C9H8MnO6 (P21): theory against experiment

Volume
- calculated, r²SCAN+rVV10: 9.42 Å³/atom
- expt.: 10.21 Å³/atom (293 K, diffraction)